Simulation summary

crystal; symmetry; case; theory; remark; result; measured
orthorhombic ordered Cs0.25K0.75Cl; Cmmm, no. 65; -; PET-OMAD-S (machine-learned potential); -; heat of formation -1.98 eV/atom; -
Sr2IrPtN2; Pmmm; -; DFT-PBEsol; -; bulk modulus 116 GPa; -
monoclinic InGaB3Sb5; Cm, no. 8; -; DFT (r2SCAN); -; "mass per unit volume 5.980 g/cm^3; average nearest-neighbor distance 2.388 Å; lattice parameter a 20.80 Å; lattice parameter b 3.964 Å; cell length c 5.790 Å; conventional unit cell angle β 106.2 degrees"; -
Ca2La4CoNi3; Cm; -; HSE12s; -; volume 26.9 Å^3/atom; -
Zn4SeTe3; P-4m2; -; DFT (r2SCAN); without LO-TO splitting; highest Γ-point phonon frequency 209 cm-1; -
tetragonal TiSiC2; P-4m2, no. 115; -; hybrid DFT (HSE06); -; calculated energy gap 1.64 eV; -
rhombohedral ordered BeHgSe1.5Te0.5; R3m, no. 160; -; PET-MAD-S 1.6 (machine-learned potential); -; heat of formation -0.41 eV/atom; -
Al3N2P; P3m1; -; DFT (r2SCAN); -; heat of formation -0.99 eV/atom; -
L10 IrMn; P4/mmm, no. 123; +2.25% uniaxial strain along [001], other dimensions held; PBEsol+DMFT; -; "largest local d moment surviving at long times in the paramagnet 3.166 μ_B; maximum short-time (τ = 0) d-shell moment 3.436 μ_B"; -
rhombohedral ScMgAlO4; R3m, no. 160; -; r2SCAN+rVV10; doubtful: it includes the strain energy of another functional's geometry; heat of formation -3.44 eV/atom; -
rhombohedral KBrCl2; R-3m, no. 166; -; vdW-DF-cx; -; conduction-band effective mass 1.24 m_0; -
tetragonal Pt2CoAl3; P4/mmm, no. 123; +0.75% uniaxial strain along [110]; hybrid DFT (HSE06); -; lowest optical phonon frequency at Γ (imaginary shown as negative) 49.83 cm-1; -
monoclinic ordered BeHg0.5Zn0.5Te2; Cm, no. 8; -; SevenNet-l3i5 (machine-learned potential); -; heat of formation -0.30 eV/atom; -
tetragonal YRh4CuGa2; P4/mmm, no. 123; -; DFT-PBEsol; -; bulk modulus 183 GPa; -
fluorite-type PtSn2; -; -; r2SCAN+rVV10; -; volume 22.4 Å^3/atom; volume = 22.25 Å³/atom (diffraction)
Ga3VO7; R3m; +1% biaxial strain in the (11-20) plane; DFT (r2SCAN); -; volume 12.0 Å^3/atom; -
monoclinic ordered In0.6Ga0.2Al0.2P; Cm, no. 8; -; DFT (LDA); -; harmonic average of the effective mass of holes over crystal directions 0.180 m_0; -
Fe2NiGa; F-43m; on the lattice of Fe2NiSi; r2SCAN-L; -; "electronic DOS in a window of about ±0.2 eV centered on the Fermi energy 0.442 states/eV per atom; mean Fermi speed 4.367 10⁵ m/s; spin polarization near the Fermi level -3.00 %; maximum site-projected spin moment 2.625 μ_B"; -
tetragonal BaSiN2; I-42d, no. 122; +0.8% biaxial strain in the (110) plane; SCAN; -; volume 14.5 Å^3/atom; unstrained BaSiN2 (Cmce): volume = 15.09 Å³/atom (150 K, diffraction)
orthorhombic CaHg2Cd2S5; Imm2, no. 44; -; PET-OMAD-S (machine-learned potential); -; lowest optical phonon frequency at Γ (imaginary shown as negative) 17.20 cm-1; -
tetragonal MgNb2Ru3; P4/mmm, no. 123; -; HISS; -; volume 15.4 Å^3/atom; -
orthorhombic VWRhAu; Pmmm, no. 47; -; hybrid DFT (HSE06); -; bulk modulus 267 GPa; -
Mg2CdZnS4; P-4m2; -; hybrid DFT (HSE06); -; calculated energy gap 3.41 eV; -
Sc2ZrGa; Pmmm; -; WC; doubtful: it includes the strain energy of another functional's geometry; heat of formation -0.27 eV/atom; -
trigonal TaHf2S2Se4; P3m1, no. 156; -; rVV10; -; heat of formation -1.20 eV/atom; -
trigonal CsSrTlCl6; P312, no. 149; -; DFT-PBEsol; -; conduction-band effective mass 1.11 m_0; -
Rb2YGaBr6; R-3; -; hybrid DFT (HSE06); doubtful; harmonic average of the effective mass of holes over crystal directions 0.868 m_0; -
monoclinic InGaOSe2; Cc, no. 9; -; DFT (r2SCAN); doubtful: it relaxed to a cell whose proportions differ from the given one's by over 8%; calculated energy gap 1.79 eV; -
orthorhombic Ca2RhPdGa; Imm2, no. 44; -; hybrid DFT (HSE06); -; Debye temperature from elastic wave velocities 278.7 K; -
monoclinic YBS3; C2/m, no. 12; +2.25% biaxial strain in the (001) plane; hybrid DFT (HSE06); -; calculated energy gap 2.20 eV; -
monoclinic ordered Cd0.2Hg0.2Zn0.6S0.6Te0.4; Cm, no. 8; -; DFT-PBEsol; -; calculated energy gap 0.25 eV; -
tetragonal Co4Si; I4/m, no. 87; -0.5% uniaxial strain along [001]; DFT (r2SCAN); -; volume 10.8 Å^3/atom; -